ordered PbS0.5Se0.25Te0.25 in No. 6 by LDA (remark: doubtful: it includes the strain energy of another functional's geometry) -> formation energy -0.48 eV per atom
ZrNBr (zirconium nitride bromide), isolated sheet, bilayer, 180° twist, Br on top of N by r2SCAN+rVV10 -> calculated energy band gap 1.82 eV
cubic Laves phase Pd2Sr by PET-OMat-S (machine-learned potential) -> atomic volume 20.8 Å³ per atom [experimental value: volume = 19.77 Å³/atom (diffraction)]
SnS2 (stannic sulfide), isolated sheet by optB88-vdW (remark: doubtful: it includes the strain energy of another functional's geometry) -> formation energy -0.45 eV per atom
Fe2TmSi2 in No. 139 by PBE -> highest spin magnetic moment among all atomic sites 1.451 μ_B
CdMg2P2 in No. 115 by PBEsol -> electronic DOS in a window of about ±0.4 eV centered on the Fermi energy 0.112 states/eV per atom
GaB2N3 in No. 156 by r2SCAN -> atomic volume 7.7 Å³ per atom
BaNi2AsP in Cmmm, 1 + 1 superlattice by MACE-MPA-0 (machine-learned potential) -> G_Hill 29.21 GPa, Young's modulus (Voigt–Reuss–Hill average) 76.12 GPa
NiBr2 (nickelous bromide), isolated sheet, bilayer, parallel stacking, Br above subsurface Br by LDA -> electron affinity χ 5.57 eV
AlLuYLaO6 in No. 146, superlattice period 1 + 1 by PBEsol -> atomic volume 13.2 Å³ per atom
Ta2CN in P-62m, 2 + 2 superlattice by PBEsol -> electronic DOS in a window of about ±0.4 eV centered on the Fermi energy 0.308 states/eV per atom
Zn2NiPt in No. 47 by PBE -> B0 159 GPa